Calculations on a neutral vacant titanium site (Va_Ti) in Ba3 Hf1 O9 Ti2 (space group P-3m1, #164) (30-atom simulation cell, with respect to the elemental phases) with hybrid DFT (HSE06) (remark: doubtful: it includes the strain energy of another functional's geometry) yield a defect formation energy of 17.17 eV. With DFT-PBEsol, we obtain for a silicon dopant on a sulfur site (Si_S) (site 3 of 3) in hafnium trisulphide (space group P2_1/m, #11) (substituted fraction x = 1/24) (remark: doubtful) a computed widest gap near the Fermi level of 0.202 eV. In experiments on undoped HfS3 (monoclinic P2_1/m, P21/m), the band gap is 2.45 eV (single crystal, UV-VIS absorption). With DFT (r2SCAN), we obtain for a tellurium dopant on a selenium site (Te_Se) in Al1 C2 Hf4 Se1 (space group P-6m2, #187) (substituted fraction x = 1/4) a lattice constant a of 3.361 Å, a lattice constant c of 13.45 Å, a mean distance from the doped site to its 6 nearest neighbours of 2.818 Å and a change in volume per atom of 1.425 %. Calculations on Br6 Cr1 Mg1 Rb1 (space group P312, #149) with DFT-PBEsol yield an energy of formation of -1.37 eV per atom. Calculations on Cd2 N1 O7 Sn4 Zn2 (space group Cm, #8) (pair in the middle configuration) with DFT (LDA) (remark: doubtful: it includes the strain energy of another functional's geometry) yield an interaction energy of the pair (negative for attraction) of -0.684 eV. Calculations on the (11-20) In2 Mg2 Sr1 Zn2 surface (space group R-3m, #166) (film 11.5 angstroms in thickness) with hybrid DFT (HSE06) yield a work function of 3.73 eV. Calculations on the (001) surface of SiO2 (space group P21/c) (12.3 Å film) with MS0 (remark: doubtful: it includes the strain energy of another functional's geometry) yield a surface energy of 0.67 J/m². As measured, SiO2 (amorphous) has a mean surface energy of 0.26 J/m² (296 K, total surface energy, anhydrous, heat of solution). Calculations on a hafnium dopant on a scandium site (Hf_Sc) in ordered Sc0.25Ga0.5Al0.25N (space group Pm, #6) (substituted fraction x = 1/4) with rSCAN (remark: doubtful) yield a net spin moment of the cell of 0.427 μB and a largest spin moment on one atom of 0.075 μB. Calculations on the (010) surface of BaPtAuBiSb (space group P21/m) (9.6 Å film) with MACE-MPA-0 (machine-learned potential) yield a surface energy of 0.51 J/m². With mBEEF, we obtain for Al substituting for Ta in L12 TaCo3 (space group Pm-3m) (1 in 8) (remark: doubtful: it includes the strain energy of another functional's geometry) a substitution energy of 0.08 eV. Calculations on La4Co2PdAuC2 (space group I4/mmm) with hybrid DFT (HSE06) yield a computed band gap of 0.00 eV. Calculations on Al3 Mo1 Sc2 Ti2 (space group F222, #22) with hybrid DFT (HSE06) yield an energy of mixing from Sc4MoAl3 and Ti4MoAl3 in the I4/mmm structure of 17.15 meV/atom. With DFT-PBEsol, we obtain for a neutral vacant lithium site (Va_Li) (site 1 of 3) in F5 Li3 O1 V1 (space group P1, #1) (30-atom simulation cell, with respect to the elemental phases) a defect formation energy of 3.22 eV. With DFT (r2SCAN), we obtain for a sheet of Bi1 H1 O6 Se2 (remark: doubtful) an ionization potential of 6.29 eV. Calculations on ordered Mg0.25Hg0.25Zn0.5S (space group Cm, #8) with DFT-PBEsol (remark: doubtful: it relaxed to a cell whose proportions differ from the given one's by over 8%) yield a volume of 21.5 Å³ per atom. With MACE-MPA-0 (machine-learned potential), we obtain for the (101) Fe1 Pt5 surface (space group P4/mmm, #123) (film 8.0 angstroms in thickness) a surface energy of 1.95 J/m².